DFT results

r²SCAN gives vigezzite (calcium metaniobate) a calculated energy band gap of 3.63 eV.
r²SCAN+rVV10 gives rhombohedral Hf$_{3}$Li$_{4}$S$_{8}$ (space group #166) a calculated energy band gap of 0.96 eV.
r²SCAN+U predicts that BaTi2O5 (space group Pnma) has a calculated energy band gap of 3.48 eV. When BaTi2O5 (C2) is measured, the band gap is 3.4 eV (single crystal, optical absorption edge).
HSE gives BiMg32Nb15O72 (space group P3) a calculated energy band gap of 4.20 eV.
HSE gives rhombohedral I$_{6}$Na$_{2}$Nb (space group #148) a calculated energy band gap of 1.09 eV.
HSE predicts that monoclinic HfNa$_{2}$S$_{3}$ (space group #12) has a calculated energy band gap of 2.96 eV.
r²SCANh gives tetragonal CaMg$_{15}$S$_{32}$Zn$_{16}$ (space group #119) a calculated energy band gap of 3.83 eV.
HSE predicts that rhombohedral Ba$_{2}$BrP (space group #166) has a calculated energy band gap of 1.88 eV.
r²SCANh predicts that orthorhombic BiLa$_{3}$Se$_{6}$ (space group #58) has a calculated energy band gap of 1.57 eV.
G0W0 with spin-orbit coupling predicts that chalcopyrite cadmium silicon diarsenide has a calculated energy band gap of 1.45 eV. Experiment gives it a band gap of 1.55 eV (chalcopyrite, 298 K, direct).
HSE predicts that cubic AgAlCr$_{4}$Te$_{8}$ (space group #216) has a calculated energy band gap of 0.42 eV.
HSE predicts that monoclinic NO$_{24}$P$_{5}$Ti$_{4}$Tl$_{2}$ (space group #5) has a calculated energy band gap of 3.95 eV.
HSE gives monoclinic In$_{5}$P$_{3}$S$_{3}$ (space group #8) a calculated energy band gap of 1.81 eV.
r²SCAN predicts that monoclinic HfN$_{4}$Ti$_{4}$ (space group #12) has a calculated energy band gap of 0.00 eV.
HSE gives orthorhombic CdNY$_{3}$ (space group #74) a calculated energy band gap of 0.00 eV.
HSE gives orthorhombic As$_{3}$RbSn$_{3}$ (space group #62) a calculated energy band gap of 0.99 eV.
HSE predicts that α-MnMoO4-type chromium(III) vanadate has a calculated energy band gap of 3.84 eV. In experiments on CrVO4 (Cmcm), the optical gap is 2.62 eV (from a Tauc plot for direct transitions, at room temperature, by optical absorption, on a pressed polycrystalline pellet).
r²SCAN+rVV10 predicts that tetragonal In$_{2}$SSb (space group #123) has a calculated energy band gap of 0.00 eV.
HSEsol predicts that monoclinic BiCs$_{12}$Hg$_{12}$Sb$_{11}$Se$_{36}$ (space group #8) has a calculated energy band gap of 1.50 eV.
r²SCAN gives Fe5(PO4)4 (space group P-1) a calculated energy band gap of 0.00 eV.
r²SCANh gives rhombohedral In$_{16}$O$_{48}$SbSc$_{15}$ (space group #146) a calculated energy band gap of 2.67 eV.
HSE predicts that tetragonal Al$_{2}$Ba$_{3}$O$_{6}$ (space group #139) has a calculated energy band gap of 3.05 eV.
HSE gives monoclinic Ag$_{2}$CdGeS$_{2}$Te$_{2}$ (space group #5) a calculated energy band gap of 1.11 eV.
HSE predicts that monoclinic Ca$_{2}$Li$_{3}$O$_{6}$Sb (space group #12) has a calculated energy band gap of 5.08 eV.